Calculated properties

We ran DFT-r2SCAN on ZnSnSSe in No. 10 and found that its theoretical density is 5.685 g/cm^3, its average nearest-neighbour interatomic distance is 2.702 Å, its lattice parameter along the a axis is 6.784 Å, its cell length b is 3.930 Å, its unit cell dimension c is 6.841 Å and its lattice angle β of the conventional cell is 109.1 °.

When KTaO3 in No. 221 (uniaxial strain ∥ [110]: +0.5%) is calculated with DFT-r2SCAN, the theoretical density is 6.959 g/cm^3, the average nearest-neighbour interatomic distance is 2.163 Å, the shortest O–X distance (X in the first shell) is 1.997 Å, the d_max from O to its first coordination shell is 2.001 Å and the mean strain normal to the load axis is -0.129 %. As measured, unstrained KTaO3 (cubic perovskite, Pm-3m) has a density of 7.012 g/cm³.

When Na3BrF2 in No. 164 is calculated with DFT-HSE06, the theoretical density is 3.074 g/cm^3, the average nearest-neighbour interatomic distance is 2.507 Å, the lattice parameter along the a axis is 3.628 Å, the unit cell dimension c is 8.853 Å and the average of the 6 shortest interatomic distances from the Br site is 2.842 Å.

We ran DFT-r2SCAN on ordered Cs0.6Li0.4I in No. 44 and found that its theoretical density is 4.068 g/cm^3, its average nearest-neighbour interatomic distance is 3.237 Å, its lattice parameter along the a axis is 4.706 Å, its cell length b is 27.36 Å, its unit cell dimension c is 6.638 Å and its first-shell ⟨d⟩ at the I site is 3.748 Å.

We ran DFT-r2SCAN on BaMg2Cu in R3m and found that its theoretical density is 3.499 g/cm^3, its average nearest-neighbour interatomic distance is 2.927 Å, its lattice parameter along the a axis is 4.799 Å, its unit cell dimension c is 17.81 Å and its average of the 7 shortest interatomic distances from the Cu site is 2.893 Å.

We ran DFT-r2SCAN on NaSr4B3N6 in Im-3m and found that its theoretical density is 3.791 g/cm^3, its average nearest-neighbour interatomic distance is 1.813 Å, its lattice parameter along the a axis is 7.543 Å and its average of the 6 shortest interatomic distances from the Sr site is 2.722 Å. Experiment gives it a density of 3.754 g/cm³ (cubic, calculated from X-ray cell) and a = 7.568 Å (X-ray diffraction).

We ran DFT-r2SCAN on WRu3N4 in Pmm2 and found that its theoretical density is 11.10 g/cm^3, its average nearest-neighbour interatomic distance is 2.073 Å, its lattice parameter along the a axis is 2.744 Å, its cell length b is 5.856 Å, its unit cell dimension c is 5.054 Å and its average of the 6 shortest interatomic distances from the Ru site is 2.264 Å.

We ran DFT-r2SCAN on Pd4InGa3Sn4 in No. 215 and found that its theoretical density is 8.247 g/cm^3, its average nearest-neighbour interatomic distance is 2.697 Å, its lattice parameter along the a axis is 6.270 Å, its mean In–neighbor distance (4 nearest neighbors) is 2.771 Å and its mean Ga–neighbor distance (4 nearest neighbors) is 2.697 Å.

When Os6AlSi in P4/mmm is calculated with DFT-r2SCAN, the theoretical density is 17.83 g/cm^3, the average nearest-neighbour interatomic distance is 2.683 Å, the lattice parameter along the a axis is 3.822 Å, the unit cell dimension c is 7.628 Å and the average of the 12 shortest interatomic distances from the Os site is 2.701 Å.

We ran DFT-r2SCAN on Cs2CoCl5F in No. 107 and found that its theoretical density is 3.344 g/cm^3, its average nearest-neighbour interatomic distance is 2.438 Å, its lattice parameter along the a axis is 7.129 Å, its unit cell dimension c is 10.18 Å, its avg. NN distance (F) is 1.789 Å and its avg. NN distance (Cl) is 2.241 Å.

When LiGaGe in No. 216 is calculated with DFT-r2SCAN, the theoretical density is 4.705 g/cm^3, the average nearest-neighbour interatomic distance is 2.577 Å, the lattice parameter along the a axis is 5.951 Å and the average of the 4 shortest interatomic distances from the Ga site is 2.577 Å. Measurements on LiGaGe (hexagonal, P63mc) find a density of 4.84 g/cm³ (from lattice constants).

When SrCaNCl in R-3m is calculated with DFT-r2SCAN, the theoretical density is 3.517 g/cm^3, the average nearest-neighbour interatomic distance is 2.643 Å, the lattice parameter along the a axis is 3.763 Å, the unit cell dimension c is 40.92 Å and the d_min(Ca–any atom) is 2.482 Å.